First-principles data

We ran r²SCAN on As1 In4 Sb3 (#65) and found that its N(E) within ~0.2 eV of EF is 0.521 states/eV per atom.
When HfRuN2 (P-6m2) is calculated with SevenNet-0 (machine-learned potential) (remark: without LO-TO splitting), the highest optical phonon frequency at Γ is 588 cm^-1.
We ran GGA-PBEsol on rutile (TiO2) (ε_biax = +0.5% in the (001) plane) and found that its strain perpendicular to the (001) plane is -0.320 %.
In experiments on unstrained Cs2AgInCl6 (Fm-3m), the volume is 28.68 Å³/atom (213 K, diffraction). We ran GGA-PBE on Cs2AgInCl6 double perovskite (ε_biax = +3% in the (001) plane) and found that its volume is 31.4 Å³/atom.
When In2AlP2Sb (I-4m2) (+1.5% biaxial strain in the (001) plane, other dimensions held) is calculated with r²SCAN (remark: without LO-TO splitting), the highest optical phonon frequency at Γ is 366 cm^-1.
When Ge1 N4 Si2 (#6) (ε_biax = -1.2% in the (100) plane) is calculated with GGA-PBE, the lattice parameter a is 7.834 angstrom, the unit-cell edge length b is 2.950 angstrom, the c is 7.719 angstrom, the ρ_calc is 3.945 g/cm^3, the mean nearest-neighbour distance is 1.756 angstrom and the minimum first-shell coordination distance d_min of N is 1.719 angstrom.
When a 2D form of Pb1 Se1 (in-plane strain: +1.2%, biaxial) is calculated with GGA-PBE, the ionization potential is 4.48 eV.
Experiment gives unstrained Li2CO3 (C2/c) an optical gap of 7.5 eV (roughly, between 7.1 and 7.6 eV by the onset's assumed shape, at 295 K, by reflection electron energy loss spectroscopy). When zabuyelite (Li2CO3) (ε_biax = -1.5% in the (100) plane) is calculated with HSE06@PBE, the calculated bandgap is 7.23 eV.
We ran BLYP on In2 O6 Sr1 Ti1 (#155) and found that its lowest zone-center optical phonon frequency (negative if imaginary) is -293.5 cm^-1.
When La2NiRuO6 (P21/c) is measured, a = 5.569, b = 5.598 Å (diffraction, on the paper's own axes). We ran PBE+U on double perovskite La2NiRuO6 and found that its lattice parameter a is 5.587 angstrom, its unit-cell edge length b is 5.687 angstrom, its c is 9.678 angstrom and its cell angle beta (conventional cell) is 125.2 deg.
We ran GGA-PBEsol on Al2 Ba1 O6 Pb1 (#123) (at a pressure of 1.5 GPa) and found that its volume is 11.0 Å³/atom.
We ran HSE06@PBE on InGaAlP3 (P3m1) (+2% biaxial strain in the (0001) plane) and found that its calculated bandgap is 1.75 eV.
Experimentally, HfC (Fm-3m) has a formation enthalpy of -230.1 kJ/mol (298 K). We ran PET-OMAD-S (machine-learned potential) on zinc-blende HfC and found that its enthalpy of formation is -0.24 eV atom⁻¹.
When C1 O5 Sb2 (#44) is calculated with r²SCAN, the calculated bandgap is 1.28 eV.
We ran revTPSS on Ga2 O6 Sc1 Y1 (#164) and found that its calculated minimum direct band gap is 3.064 eV.
We ran GGA-PBE on Pb2 Pd1 (#140) and found that its N(E) within ~0.2 eV of EF is 0.519 states/eV per atom.
We ran r²SCAN on SnZrO3 (Pm-3m) (at 5 GPa) and found that its bulk modulus is 191 GPa.
When Co4OsN4 (P-43m) is calculated with PET-OMat-S (machine-learned potential), the lowest zone-center optical phonon frequency (negative if imaginary) is 63.00 cm^-1.
When Mo1 Na2 O6 Si1 (#148) is calculated with GGA-PBE (remark: doubtful), the mh* (harmonic average over directions) is 1.706 m_e.
When a 2D form of Pt3 S1 Se4 Te1 (+1.6% uniaxial strain along the shortest lattice vector) is calculated with PET-OMat-S (machine-learned potential), the energy relative to the unstrained structure is 1.746 meV/atom and the 2D uniaxial stress σ (positive in tension) is 0.880 N/m.
In experiments on Ga1 Mn3 N1 (Pm-3m), the volume is 11.85 Å³/atom (diffraction). We ran SevenNet-0 (machine-learned potential) on Ga1 Mn3 N1 (#221) and found that its volume is 10.8 Å³/atom.
We ran r²SCAN on Bi1 Li2 Nb1 O6 (#146) and found that its me* is 0.70 m_e.
In experiments on Cu2O (Pn-3m), the C44 is 10.9 GPa (cubic), the Poisson's ratio is 0.453 (Cu2O type, 293 K, Hill average from single-crystal elastic constants, ultrasonic pulse), the longitudinal speed of sound is 4.5 km/s (single crystal) and the Debye temperature is 188 K (cuprite, 298 K). We ran GGA-PBEsol on cuprite Cu2O and found that its elastic stiffness coefficient c44 is 4.70 GPa, its VRH Poisson's ratio is 0.479, its speed of sound (longitudinal, polycrystalline) is 4.686 km s⁻¹, its shear sound speed (polycrystalline) is 0.950 km s⁻¹ and its θD from elastic constants is 138.8 K.
When Hf1 S4 Sn1 (#65) (ε_biax = -1.5% in the (001) plane) is calculated with GGA-PBEsol, the longest S bond length in the first coordination shell is 2.600 angstrom and the strain perpendicular to the (001) plane is 1.330 %.